Calculated properties

PET-OMat-S (machine-learned potential) predicts that Lu4Se3S3 [Pmc2_1, No. 26] has a V/N of 22.1 Å3/atom. optPBE-vdW gives ZrTi4MoN6 [P3m1, No. 156] a V/N of 10.2 Å3/atom. MACE-MPA-0 (machine-learned potential) gives Hf5Au [P4/mmm, No. 123] a V/N of 21.3 Å3/atom. HSE predicts that GaAl2P2As [Imm2, No. 44] has a V/N of 21.2 Å3/atom. GGA-PBEsol predicts that NaAgCdPbO4 [I-4, No. 82] has a V/N of 16.6 Å3/atom. SevenNet-0 (machine-learned potential) predicts that Ba2ZnSi [Amm2, No. 38] has a V/N of 34.5 Å3/atom. MACE-MPA-0 (machine-learned potential) predicts that Hg2OS [Cm, No. 8] has a V/N of 22.2 Å3/atom. LDA gives In2Al2P3Sb [R3m, No. 160] a V/N of 24.5 Å3/atom. PET-OMAD-S (machine-learned potential) gives Ga4S4TeSe [Imm2, No. 44] a V/N of 24.8 Å3/atom. N12 predicts that Cd3HgS2Te2 [P3m1] (-1% uniaxial strain along [0001]) has a V/N of 29.6 Å3/atom. MACE-MPA-0 (machine-learned potential) predicts that InGa3Sb3As [Pmm2, No. 25] has a V/N of 29.7 Å3/atom. mBEEF gives LaCuO3 [R-3c] a V/N of 11.6 Å3/atom. Experimentally, it has a volume of 11.54 Å³/atom (diffraction). GGA-PBEsol gives InGaPSb [R3m, No. 160] a V/N of 27.0 Å3/atom. r²SCAN gives IrPb [P6_3/mmc, No. 194] a V/N of 21.0 Å3/atom. Experimentally, IrPb (P63/mmc) has a volume of 19.21 Å³/atom (diffraction). LDA gives MgCd4Te5 [R3m] (+0.75% uniaxial strain along [1-100]) a V/N of 33.5 Å3/atom. r²SCAN gives LaLuAg2Cu2Zn6 [Imm2, No. 44] (+0.8% isotropic strain within the (010) plane) a V/N of 17.4 Å3/atom.